DFT results

Compound; Space group; System; Method; Remark; Maximum zone-center phonon frequency (no LO-TO splitting) [cm^-1]; measured
trigonal ordered AlP0.5Sb0.5; P3m1; -1.5% [11-20] uniaxial strain; DFT-r2SCAN; without LO-TO splitting; 417; -
ordered Hf0.4Zr0.6S2; -; isolated sheet, biaxial in-plane strain ε = +2.4%; DFT-r2SCAN; without LO-TO splitting; 331; -
orthorhombic GaIn2As3; Imm2; fixed In2GaP3 cell; DFT-PBE; without LO-TO splitting; 281; -
zinc-blende SiGe; F-43m; -; DFT-r2SCAN; without LO-TO splitting; 418; Si0.5Ge0.5 (diamond-type random alloy, Fd-3m): highest zone-centre phonon = 490 cm⁻¹ (film, 300 K, Raman scattering)
tetragonal ordered Sc0.5Al0.5N; P4/mmm; +1% equibiaxial strain in (110); DFT-PBE; without LO-TO splitting; 596; -
orthorhombic MnHfZr; Imma; -; SevenNet-0 (machine-learned potential); without LO-TO splitting; 231; -
monoclinic ordered Ge0.5Si0.5O2; P2_1; -1% equibiaxial strain in (001); DFT-PBEsol; without LO-TO splitting; 1132; -
rutile GeO2; P42/mnm; +1.6% uniaxial strain along [100], other dimensions held; DFT-PBEsol; without LO-TO splitting; 797; unstrained GeO2 (rutile-type, P42/mnm): highest zone-centre phonon = 873 cm⁻¹ (300 K, micro-Raman spectroscopy)
tetragonal Ti2YLuO6; P4/mmm; -; DFT-PBE; without LO-TO splitting; 722; -
diamond-cubic Ge; Fd-3m; -; DFT-PBE; without LO-TO splitting; 276; highest zone-centre phonon = 300.5 cm⁻¹ (diamond cubic, 300 K, micro-Raman spectroscopy)
cubic BiLiMg; F-43m; -; SevenNet-0 (machine-learned potential); without LO-TO splitting; 313; -
hexagonal AlInZn2O5; P6_3/mmc; -; DFT-PBEsol; without LO-TO splitting; 717; -
hexagonal Li9Ge4; P6_3/mmc; -; PET-MAD-S 1.6 (machine-learned potential); without LO-TO splitting; 422; -
trigonal AlCuPt; P3m1; at 9 gigapascals; DFT-PBEsol; without LO-TO splitting; 381; -
rhombohedral Ni2PtCo2; R3m; -; EAM (force field); without LO-TO splitting; 301; -
tetragonal ordered Zr0.5Ti0.5O2; I-4m2; -3% equibiaxial strain in (001), other strain components zero; DFT-PBEsol; without LO-TO splitting; 751; unstrained Zr0.5Ti0.5O2 (alloy, Pbcn): highest zone-centre phonon = 799 cm⁻¹ (Raman spectroscopy)